Simulation summary

Compound	Symmetry	Case	Functional	Remark	Volume [Å³/atom]	expt.
tetragonal MnCoZn<sub>2</sub>	No. 123	-	PET-OMat-S (machine-learned potential)	-	13.0	-
tetragonal Zr<sub>2</sub>FeIr<sub>2</sub>CoAl<sub>2</sub>	No. 115	-	MACE-MPA-0 (machine-learned potential)	-	15.2	-
orthorhombic BiN<sub>2</sub>F<sub>5</sub>	No. 71	-	PET-MAD-S 1.6+D3(BJ) (machine-learned potential)	-	18.2	-
trigonal MgCd<sub>2</sub>HgTe<sub>4</sub>	No. 156	P3m1 order with 20% unlike pairs	PBEsol	-	33.9	-
monoclinic Zr<sub>4</sub>PSe<sub>5</sub>	No. 12	+1.6% biaxial strain in the (001) plane	r²SCAN	-	23.7	-
trigonal RaIrPtO<sub>6</sub>	No. 163	-	GAM	doubtful	16.4	-
cubic Mg<sub>6</sub>SnSiNF	No. 216	-2.4% uniaxial strain along [111]	LDA+SOC	-	15.6	-
orthorhombic Hf<sub>4</sub>Fe<sub>3</sub>Pt	No. 47	spins alternating (100) planes	PBEsol	-	15.9	-
cubic Fe<sub>3</sub>Rh	No. 225	-	SevenNet-l3i5 (machine-learned potential)	-	12.8	-
monoclinic C<sub>6</sub>H<sub>8</sub>N<sub>8</sub>O<sub>8</sub>	No. 12	at 1.5 GPa	HSE06+D3	-	9.0	C6H8N8O8 (C2/m) at ambient pressure: volume = 9.69 Å³/atom (294 K, diffraction)
PdInF6	P-1	+1.2% uniaxial strain along [100]	PBEsol	-	14.1	-
rhombohedral Pt<sub>6</sub>In	No. 148	-	r²SCAN	-	16.1	-
monoclinic AgPbBi<sub>2</sub>Te<sub>4</sub>	No. 10	at 2 GPa	PBEsol	-	29.3	-
triclinic Cu<sub>2</sub>HgGeSe<sub>2</sub>Te<sub>2</sub>	No. 1	-	PBEsol	-	25.4	-
tetragonal Zr<sub>4</sub>NiGa	No. 124	-	PET-OMat-S (machine-learned potential)	-	19.4	-
tetragonal Ba<sub>5</sub>As<sub>2</sub>OSe	No. 123	-	r²SCAN	-	34.7	-